Compound; Symmetry; System; Theory; Remark; Result; experimental value
monoclinic CaPbSr2Te4; No. 10; -; DFT-PBEsol; -; Debye temperature from elastic constants 203.2 K; -
tetragonal CdNaRbS2; No. 119; -; PBEsol+D3(BJ); doubtful: it includes the strain energy of another functional's geometry; formation energy per atom -1.0 eV/atom; -
rhombohedral AlAs3Ga4Sb2; No. 160; -; PET-MAD-S 1.6 (machine-learned potential); -; cell volume per atom 25 Å³ per atom; -
hexagonal CCsFO3Sr; No. 187; +1.5% equibiaxial strain in (11-20), other strain components zero; DFT-r2SCAN; -; "nearest-neighbor distance averaged over all atoms 1.896 Å; min. C–1NN distance 1.289 Å; largest C–ligand distance in the first coordination shell 1.291 Å"; -
CaCdBr2; R-3m; -; DFT-r2SCAN; without LO-TO splitting; ω_max(Γ) 236 cm-1; -
tetragonal LaPtSi; No. 109; -0.5% biaxial strain parallel to (001); vdW-DF-cx; -; cell volume per atom 22 Å³ per atom; -
CdSbO2F; P21/m; +0.5% biaxial strain in the (100) plane; HSE06+D3(BJ); without LO-TO splitting; ω_max(Γ) 689 cm-1; -
rhombohedral barium hexafluoronickelate(IV) (BaNiF6); No. 166; +1% uniaxial strain parallel to [1-100]; DFT-r2SCAN; -; cell volume per atom 14 Å³ per atom; -
orthorhombic HfMoN4Zr2; No. 47; -; sX-LDA; -; calculated Eg 0.0 eV; -
face-centered tetragonal indium metal; -; -; DFT-r2SCAN; -; cell volume per atom 26 Å³ per atom; volume = 26.02 Å³/atom (diffraction)
trigonal Ag3AlGa2Se6; No. 157; -; PET-OMat-S (machine-learned potential); -; cell volume per atom 23 Å³ per atom; -
Pb3Ge5; Pmm2; -; DFT-PBEsol; -; Debye temperature from elastic constants 178.7 K; -
WZ indium monophosphide; -; -2.4% uniaxial strain parallel to [11-20]; DFT-r2SCAN; without LO-TO splitting; ω_max(Γ) 335 cm-1; unstrained InP (zinc blende, F-43m): highest zone-centre phonon = 302 cm⁻¹ (confocal micro-Raman)
tetragonal Cl5Cs4Tl; No. 79; -1.2% uniaxial strain parallel to [100]; DFT (LDA); -; cell volume per atom 37 Å³ per atom; -
monoclinic Cs4IP; No. 12; -; DFT-r2SCAN; -; "density 3.350 g/cc; nearest-neighbor distance averaged over all atoms 3.579 Å; average distance from P to its 8 nearest neighbors 3.624 Å"; -
monoclinic AgAl4Mg; No. 12; -; mBEEF; -; density of states within about 0.2 eV of the Fermi energy 0.343 states/eV per atom; -
AlB2-type BaGa2; -; -; OFR2; -; "density of states within about 0.2 eV of the Fermi energy 0.608 states/eV per atom; Fermi velocity averaged over the Fermi surface 3.053 10⁵ m/s"; -
monoclinic In2NbO8Ta; No. 3; -; r²SCAN+D3(BJ); -; cell volume per atom 12 Å³ per atom; -
orthorhombic CMo2Si; No. 44; -; PET-MAD-S 1.6 (machine-learned potential); without LO-TO splitting; ω_max(Γ) 580 cm-1; -
wurtzite-derived beryllium silicon nitride; -; -; DFT-r2SCAN; -; "cell length a 4.971 Å; lattice parameter b 5.741 Å; c lattice constant 4.673 Å; density 3.243 g/cc; nearest-neighbor distance averaged over all atoms 1.742 Å; min. Be–1NN distance 1.760 Å"; "a = 2.869, c = 4.668 Å (mean value; basic cell, superstructure ignored, on the paper's own axes), density = 3.24 g/cm³ (298 K, X-ray)"
h-boron nitride; No. 194; -2.4% biaxial strain parallel to (0001); r²SCAN+rVV10; -; "cell length a 2.442 Å; c lattice constant 6.460 Å; density 2.470 g/cc; nearest-neighbor distance averaged over all atoms 1.410 Å; min. N–1NN distance 1.410 Å; largest N–ligand distance in the first coordination shell 1.410 Å"; "unstrained BN (hexagonal (h-BN), P63/mmc): a = 2.504, c = 6.66 Å; unstrained BN (hexagonal, h-BN, P63/mmc): density = 2.279 g/cm³ (X-ray density)"
In2Al2P3As; R3m; +1% uniaxial strain along [0001]; DD-RSH-CAM; -; calculated Eg 1.6 eV; -
trigonal Al3Co2; No. 164; -; EAM (force field); -; K0 93 GPa; -
monoclinic AgInPbS3; No. 8; -; DFT-PBEsol; -; cell volume per atom 26 Å³ per atom; -
cubic Hf3N4; I-43d; -; DFT-r2SCAN; doubtful: two programs disagree under PBEsol; "orientation-averaged phonon thermal conductivity at 300 K 7.304 W m⁻¹ K⁻¹; directionally averaged lattice thermal conductivity at 300 K without isotope scattering 7.336 W m⁻¹ K⁻¹"; -
trigonal Au2Pt; No. 164; -; DFT-PBEsol; -; bulk resistivity at room temperature 3 micro-ohm cm; -
tetragonal AuSbSr2; No. 123; -; PBEsol+D3(BJ); doubtful: it includes the strain energy of another functional's geometry; energy relative to the Fm-3m phase 75.47 meV per atom; -
tetragonal aluminum orthoniobate (AlNbO4); No. 109; strained +2.25% in shear between [001] and [100]; DFT-r2SCAN; without LO-TO splitting; ω_max(Γ) 867 cm-1; -
tetragonal SSeTe2Zn4; No. 121; -; Stillinger-Weber (force field); -; "modulus of rigidity (Hill average) 32.87 GPa; Hill Young's modulus EH 87.00 GPa; elastic modulus C11 121.9 GPa; elastic modulus C12 73.30 GPa; elastic modulus C13 62.66 GPa; elastic modulus C33 103.7 GPa"; -
trigonal Mo2S3Se3Ti; No. 156; -; r²SCAN+rVV10; -; cell volume per atom 20 Å³ per atom; -
Sc4SiGeS2; I-4m2; -; DFT (LDA); -; cell volume per atom 18 Å³ per atom; -
tetragonal AlBaGaSe4; No. 125; -0.75% biaxial strain parallel to (001); DFT-HSE06; -; "calculated smallest valence-to-conduction band gap at the same k-point 3.144 eV; energy relative to the unstrained structure 0.589 meV per atom; average of the two in-plane principal stresses (tension taken as positive) -0.434 GPa"; -